Calculated properties

| formula | symmetry | case | experiment | method | remark | result |
|---|---|---|---|---|---|---|
| NaCaBN<sub>2</sub> | I-4m2 | - | - | hybrid DFT (HSE06) | doubtful | reciprocal of the direction-averaged inverse hole effective mass 3.119 m0 |
| WC-type molybdenum phosphide | - | - | volume = 14.35 Å³/atom (diffraction) | rMS-RPBEl | - | volume 14.4 Å^3/atom |
| CsVS2 | C2/c | -2% uniaxial strain along [010] | - | DFT-PBEsol | without LO-TO splitting | highest optical phonon frequency at Γ 470 cm⁻¹ |
| HfTiNb<sub>6</sub> | Cmmm | - | - | DFT (LDA) | - | density of states N(E) averaged over approximately E<sub>F</sub> ± 0.2 eV 1.634 states/eV per atom |
| heazlewoodite (trinickel disulfide) | - | - | volume = 13.50 Å³/atom (diffraction) | DFT (r2SCAN) | - | volume 13.1 Å^3/atom |
| In<sub>2</sub>Al<sub>2</sub>As<sub>3</sub>Sb | Pmm2 | - | - | DFT-PBEsol | - | polycrystalline longitudinal elastic wave velocity v<sub>l</sub> 4.488 km s⁻¹; v<sub>t</sub> (polycrystal) 2.461 km s⁻¹; elastic Debye temperature θ<sub>D</sub> 272.8 K |
| MgLaPd<sub>2</sub>Si | I-4m2 | - | - | hybrid DFT (HSE06) | - | heat of formation -0.82 eV atom⁻¹ |
| SnTi<sub>2</sub>O | Cmmm | - | - | LAK | - | density of states N(E) averaged over approximately E<sub>F</sub> ± 0.2 eV 0.332 states/eV per atom; average band velocity magnitude at E<sub>F</sub> 4.024 10⁵ m/s |
| InB6P7 | Imm2 | - | - | GFN1-xTB (tight binding) | - | volume 13.4 Å^3/atom |
| Cu<sub>2</sub>VTeS<sub>3</sub> | Cm | biaxial ε<sub>∥</sub> = -0.75%, (001) plane | - | HSE06+D3(BJ) | - | density of states N(E) averaged over approximately E<sub>F</sub> ± 0.2 eV 0.335 states/eV per atom; E<sub>strain</sub> 0.669 meV atom⁻¹; average in-plane normal stress (+ tensile, − compressive) -0.718 GPa |
| AuCuF<sub>6</sub> | R-3 | +4.5% [0001]/[11-20] shear strain | - | DFT (r2SCAN) | - | average nearest-neighbour interatomic distance 1.948 angstrom; shortest Cu–neighbor distance in the first coordination shell 1.930 angstrom; maximum first-shell Cu–neighbour separation r<sub>max</sub> 1.958 angstrom |
| CoNiCuAl<sub>3</sub> | P3m1 | biaxial ε<sub>∥</sub> = -1.6%, (11-20) plane | - | DFT (LDA) | - | density of states N(E) averaged over approximately E<sub>F</sub> ± 0.2 eV 0.411 states/eV per atom |
| silver aluminum oxide (AgAlO<sub>2</sub>) | P6<sub>3</sub>/mmc | - | - | SCAN | - | effective mass of electrons 0.51 m0 |
| ZnLa2VO6 | R-3 | - | - | DFT (r2SCAN) | - | heat of formation -3.05 eV atom⁻¹ |
| Ge<sub>2</sub>MnSe<sub>4</sub> | R-3m | under an applied pressure of 1 GPa | - | rVV10 | without LO-TO splitting | highest optical phonon frequency at Γ 259 cm⁻¹ |
| Cu<sub>3</sub>Pt | I4/mmm | - | Cu3Pt (Pm-3m): formation enthalpy = -43.19 kJ/mol (powder, direct synthesis calorimetry) | revTPSS | - | heat of formation -0.11 eV atom⁻¹ |